{"compound": "Heusler Co2FeGe", "space_group": "Fm-3m", "measured": "formation enthalpy -46 kJ/mol, or -0.12 eV per atom (give or take 0.022, at 298 K, by direct synthesis calorimetry)", "method": "MACE-MPA-0 (a learned potential that was trained on PBE), at its own relaxed structure and not DFT's", "heat of formation [eV atom⁻¹]": -0.16}
{"compound": "L21 Co2FeGa", "method": "MS2", "local spin moment on Co [Bohr magnetons]": 1.25, "local spin moment on Fe [Bohr magnetons]": 2.75}
{"compound": "cubic Laves phase HfZn2", "method": "r²SCAN+rVV10", "cohesive energy E_coh [eV atom⁻¹]": 3.65}
{"compound": "CeVO4", "space_group": "I41/amd", "method": "rev-vdW-DF2", "heat of formation [eV atom⁻¹]": -3.11}
{"compound": "CuAs2O4", "space_group": "P42/mbc", "measured": "net moment 0.15 μB/atom (at 1.85 K, by SQUID magnetometry, on randomly oriented crystals)", "method": "AM05", "remark": "in its own antiferromagnetic order", "magnetic moment [μB per atom]": 0.00}
{"compound": "chalcopyrite silver gallium telluride", "measured": "formation enthalpy -140.2 kJ/mol", "method": "r²SCANh", "heat of formation [eV atom⁻¹]": -0.39}
{"compound": "C15 ZrFe2", "space_group": "Fd-3m", "measured": "a = 7.075 Å (polycrystal, powder XRD)", "method": "r²SCAN+rVV10", "a-axis length [angstrom]": 7.075}
{"compound": "α-Mg3Bi2", "space_group": "P-3m1", "measured": "a = 4.675, c = 7.416 Å (α (low-temperature), La2O3 type)", "method": "r²SCANh", "a-axis length [angstrom]": 4.657, "c [angstrom]": 7.386}
{"compound": "Bi2I4O13", "space_group": "P212121", "system": "on the r2SCAN structure", "method": "G0W0 and the Bethe-Salpeter equation, for the lowest exciton, which may be dark or indirect", "calculated optical gap E_opt [eV]": 4.46}
{"compound": "L21 GaHfPd2", "method": "OFR2", "a-axis length [angstrom]": 6.343}
{"compound": "defect chalcopyrite cadmium indium telluride", "measured": "volume 34.10 Å³/atom (diffraction)", "method": "PBE0", "volume [A^3/atom]": 36.3}
{"compound": "HoPO4", "space_group": "I41/amd", "method": "DFT (PBEsol)", "remark": "the highest polar mode's", "zone-center TO phonon frequency [cm-1]": 1040}
{"compound": "YAG garnet", "measured": "longitudinal speed of sound 8.52 km/s (garnet, 298 K, zero-pressure intercept of fit to high-pressure data, sideband fluorescence), transverse speed of sound 4.95 km/s (Voigt-Reuss-Hill average of measured elastic constants), Debye temperature 750 K (single crystal)", "method": "optB86b-vdW", "longitudinal velocity of sound [km/s]": 8.41, "speed of sound (shear) [km/s]": 4.85, "Debye temperature θ_D [K]": 722}
{"compound": "orthorhombic palladium diselenide", "space_group": "Pbca", "measured": "highest zone-centre phonon 271.5 cm⁻¹ (orthorhombic puckered pentagonal layered, 300 K, Raman)", "method": "vdW-DF-cx", "remark": "without LO-TO splitting", "ω_max(Γ) [cm-1]": 193}
{"compound": "CoF2 (cobalt fluoride)", "space_group": "P4_2/mnm", "measured": "volume 11.68 Å³/atom (293 K, diffraction)", "method": "DFT (r2SCAN)", "volume [A^3/atom]": 11.6}
{"compound": "perovskite terbium scandate", "system": "with r2SCAN cell and atomic positions", "measured": "TbScO3 (Pnma): band gap 5.61 eV (film, ellipsometry)", "method": "HLE17", "remark": "4f levels left out", "calculated bandgap [eV]": 4.78}